Formula; Space group; System; Functional; Remark; Result; lab value
wurtzite GaAs; P63mc; -3% biaxial strain in the (11-20) plane; PBEsol; -; volume 21.8 Å³ per atom; unstrained GaAs (F-43m): volume 22.59 Å³/atom (diffraction)
AgCN; R3m, no. 160; +1% biaxial strain in the (11-20) plane; r²SCAN+D3(BJ); doubtful: it relaxed to a cell whose proportions differ from the given one's by over 8%; electron effective mass 0.60 electron masses; -
ordered Mo0.5W0.5Ir2Si; P4/mmm, no. 123; -; PET-OMat-S (machine-learned potential); -; "elastic constant C44 158.3 GPa; Poisson's ratio (Hill average) 0.282; longitudinal speed of sound in a polycrystal 5.401 km/s; transverse speed of sound in a polycrystal 2.978 km/s; elastic Debye temperature 408.9 K"; -
Al3CuPt; I4mm, no. 107; -; PET-OMat-S (machine-learned potential); -; formation energy -0.45 eV per atom; -
Ag2Cu3Ru4; Imm2, no. 44; at 6 GPa; PBEsol; -; volume 13.1 Å³ per atom; -
Mo5W4Al; P4/mmm; on the lattice of Ta5W4Al; r²SCAN; -; theoretical band gap 0.00 eV; -
CoMn2Ge; P4/mmm, no. 123; +1.5% biaxial strain in the (001) plane; PBEsol; -; volume 11.7 Å³ per atom; -
Sn6Au3La2; I4mm, no. 107; -; N12; doubtful: it includes the strain energy of another functional's geometry; formation energy -0.55 eV per atom; -
ordered Mo0.5W0.5Al5; P312, no. 149; -; PBEsol+DMFT; -; "largest lasting moment of a d shell in the paramagnet 0.058 μB; largest instantaneous moment of a d shell 1.726 μB; mass enhancement of the quasiparticles 1.031"; -
TiZr2S5Se; Cm; -2.25% biaxial strain in the (001) plane; r²SCAN+D3(BJ); -; "lattice constant a 12.97 Å; lattice constant b 3.531 Å; lattice constant c 8.675 Å; density 4.059 g/cm³; mean distance to the nearest neighbour 2.494 Å; shortest distance from S to its first shell of neighbours 2.424 Å"; -
ZnCuIrRu; F-43m, no. 216; on the lattice of FeIrCuZn; LDA; -; mean Fermi velocity 2.392 10⁵ m/s; -
PbZnCdSe4; I-4, no. 82; on the lattice of CdZnSnSe4; r²SCAN; -; hole mass (harmonic mean over directions) 0.198 m_e; -
UNiP2; P4/nmm; +1.5% biaxial strain in the (001) plane; PBEsol; -; "lattice constant a 3.751 Å; lattice constant c 8.794 Å; density 9.628 g/cm³; mean distance to the nearest neighbour 2.521 Å; shortest distance from U to its first shell of neighbours 2.806 Å; longest distance from U to its first shell of neighbours 2.975 Å"; -
Co5V4Mg; P4/mmm, no. 123; -; PBEsol; -; "density 7.203 g/cm³; mean distance to the nearest neighbour 2.445 Å; lattice constant a 2.863 Å; lattice constant c 14.71 Å; mean distance from the V site to its 8 nearest neighbours 2.451 Å"; -
VNO2F6; Cmmm, no. 65; at 1 GPa; HSE06+D3; -; theoretical smallest direct gap 5.116 eV; -
C22H12N2O2S; P-1, no. 2; -; HSE06+D3(BJ); doubtful; electron effective mass 4.89 electron masses; -
In3PAs2; Imm2, no. 44; +0.8% biaxial strain in the (001) plane; PBEsol; -; volume 27.4 Å³ per atom; -
ordered Cs2KSb0.5P0.5; P-6m2, no. 187; +2% uniaxial strain along [0001]; PBEsol; doubtful: the gap is so narrow that the bands may be inverted; hole mass (harmonic mean over directions) 1.395 m_e; -
ordered Cd0.25Zn0.75O; R-3m, no. 166; -; r²SCAN; -; "onset of strong absorption (10 per μm) 2.911 eV; reflectance at 589 nm 17.76 %; refractive index at 589 nm 2.455; extinction coefficient at 589 nm 0.062; refractive index at 193 nm 2.065; extinction coefficient at 193 nm 0.834"; -
YI3; -; freestanding sheet, on the lattice of NpI3; PBEsol+SOC; -; electron affinity 3.80 eV; -
CF4 phase II; -; -; HSE06+D3; -; "lattice constant a 8.477 Å; lattice constant b 4.295 Å; lattice constant c 8.365 Å; density 2.205 g/cm³; mean distance to the nearest neighbour 1.325 Å; β of the conventional cell 119.5 °"; a = 8.435, b = 4.32, c = 8.48 Å (diffraction, on the paper's own axes)
Pt2TaLi; P4/mmm, no. 123; -; PBEsol; -; "elastic constant C44 111.5 GPa; Poisson's ratio (Hill average) 0.258; longitudinal speed of sound in a polycrystal 3.957 km/s; transverse speed of sound in a polycrystal 2.261 km/s; elastic Debye temperature 308.6 K"; -
rock-salt USb; -; -; r²SCAN-L; -; "density of states within about 0.2 eV of the Fermi level 1.182 states/eV per atom; mean Fermi velocity 1.361 10⁵ m/s; spin polarisation near the Fermi level 83.20 %; largest spin moment on one atom 2.751 μB"; ordered moment 2.82 μB (rock-salt, for U, neutron scattering)
Tl2GeClBr5; I4mm, no. 107; -; HSE06; -; electron effective mass 0.39 electron masses; -
In2NiLu; Cmcm, no. 63; +1.2% biaxial strain in the (001) plane; SG4; -; density of states within about 0.2 eV of the Fermi level 0.413 states/eV per atom; -
TaNb2MoS8; P-6m2; -; LDA; -; density of states within about 0.4 eV of the Fermi level 0.538 states/eV per atom; -
AuAgK2Se2; C2/m, no. 12; on the lattice of K2AgAuS2; DSH; -; theoretical smallest direct gap 3.925 eV; -
RuCo4NiIn2; R-3m; -; PBEsol; -; volume 13.0 Å³ per atom; -
CdCa5; C2/m, no. 12; -; HSE06; doubtful: it relaxed to a cell whose proportions differ from the given one's by over 8%; bulk modulus 19 GPa; -
In6GaN7; R3; -; r²SCAN; -; volume 15.0 Å³ per atom; -
LiNbCoAl; F-43m; -; PET-OMat-S (machine-learned potential); -; bulk modulus 140 GPa; -
AlGa4N3As2; Cm, no. 8; -; PET-OMAD-S (machine-learned potential); -; elastic Debye temperature 446.3 K; -